We ran r2SCAN+rVV10 on the monoclinic NiPtRu2 (0 1 0) surface (space group C2/m) (t_film = 8.1 Å) and found that its calculated energy band gap is 0.0 eV. We ran PBEsol+D3 on trigonal I2O6Zn (space group P3) (remark: doubtful) and found that its mh* (harmonic average over directions) is 1.889 m₀. We ran HSE06@PBE on the tetragonal Al2As2InP (1 0 0) surface (space group I-4m2) (t_film = 10.1 Å) and found that its electron affinity (EA) is 4.2 eV. We ran DFT (r2SCAN) on the neutral oxygen vacancy (site 2 of 6) in monoclinic ordered In0.5Ga0.5AlO3 (space group Cm) (30 atoms per supercell, pure elements as reference) (remark: doubtful: it includes the strain energy of another functional's geometry) and found that its formation energy is 6.8 eV. We ran DFT (PBE) on rhombohedral AgBi2IrLu2 (space group R3m) and found that its mean density of states in a window of roughly ±0.4 eV centred on EF is 0.162 states/eV per atom. We ran WC on the neutral indium vacancy in chalcopyrite AgInS2 (32 atoms per supercell, pure elements as reference) (remark: doubtful: it includes the strain energy of another functional's geometry) and found that its formation energy is 4.2 eV. We ran r2SCAN+rVV10 on bismuth substituting for sulfur in orthorhombic AuKS (space group Cmcm) (1 out of 8) and found that its net spin magnetic moment per cell is 1 Bohr magnetons and its maximum site-projected spin moment is 0.201 Bohr magnetons. We ran DFT (r2SCAN) on the tetragonal NiSi4Ti (1 0 1) surface (space group P4/mmm) (t_film = 9.5 Å) and found that its mean density of states in a window of roughly ±0.2 eV centred on EF is 0.397 states/eV per atom. When monoclinic ordered Au2As2.5P0.5 (space group Cm) is calculated with SCAN (remark: doubtful: it includes the strain energy of another functional's geometry), the formation enthalpy is -0.1 eV atom⁻¹. We ran PBE+D3 on the neutral tin vacancy (6-fold site) in spinel N4Sn3 (28-atom supercell) and found that its calculated HOMO-LUMO energy gap ΔEHL is 0.000 eV. When the beta1-NiZn (1 1 0) surface (space group P4/mmm) (t_film = 9.4 Å) is calculated with r2SCAN+rVV10 (remark: doubtful: it includes the strain energy of another functional's geometry), the γ_surf is 2.1 J m⁻². When a (111) film of Ni3Fe (about 8 Å thick, with Pt for the outermost Ni) is calculated with DFT (PBE), the mean density of states in a window of roughly ±0.2 eV centred on EF is 0.764 states/eV per atom, the spin polarisation of the electronic states near the Fermi level is -56.92 % and the maximum site-projected spin moment is 2.914 Bohr magnetons. When orthorhombic ordered Hf0.5Zr0.5Si (space group Pmc21) is calculated with DFT (r2SCAN) (remark: doubtful: it includes the strain energy of another functional's geometry), the formation enthalpy is -0.9 eV atom⁻¹. When a two-dimensional crystal of rhombohedral CdSeSiTe2 (space group R3m) (layer count 1) is calculated with optB88-vdW (remark: doubtful), the E_vac − EF is 4.7 eV. We ran DFT (LDA) on a neutral In-on-S antisite in In2SeS (space group P-3m1) (under -1.5% of biaxial strain in the (0001) plane, 32-atom cell) and found that its calculated width of the largest electronic gap close to EF is 0.379 eV and its calculated HOMO-LUMO energy gap ΔEHL is 0.000 eV. When monoclinic ordered BiSbS1.5Te0.25Se1.25 (space group Pm) is calculated with PBE+D3(BJ), the calculated energy band gap is 0.5 eV. Measurements on CdP2 (Pna21) find a volume of 23.07 Å³/atom (diffraction). When tetragonal CdP2 (space group I4122) is calculated with DFT (PBEsol), the mean atomic volume is 22 Å³/atom. We ran rev-vdW-DF2 on monoclinic ordered MoS0.75Te0.25Se (space group Pm) and found that its theoretical density is 6.342 g/cm^3, its average nearest-neighbor distance is 2.480 Å, its unit cell dimension a is 5.671 Å, its unit cell dimension b is 3.279 Å, its cell parameter along the c axis is 13.00 Å and its β (conventional cell) is 90.16 °. When the (100) surface of monoclinic GaAlO3 (space group C2/m) (11.8 Å film) is calculated with DFT (LDA), the valence band maximum below the vacuum level is 7.5 eV. We ran HSE06@PBE on the tetragonal GeSi5 (1 0 0) surface (space group I-4m2) (3.9 Å film with H-terminated surfaces) and found that its valence band maximum below the vacuum level is 5.5 eV. When monoclinic ordered Sb2S1.5Te1.5 (space group Cm) is calculated with PBE+D3(BJ), the mean atomic volume is 28 Å³/atom. We ran DFT (r2SCAN) on zinc substituting for yttrium in rhombohedral AlN2Y (space group R-3m) (1 out of 7) and found that its substitution energy E_sub is 4.1 eV. When rhombohedral AlCuTe2 (space group R-3m) is calculated with DFT (PBEsol), the mean density of states in a window of roughly ±0.4 eV centred on EF is 0.396 states/eV per atom. We ran DFT (PBEsol) on monoclinic Al3As2In3P2Sb2 (space group Cm) and found that its mean atomic volume is 26 Å³/atom.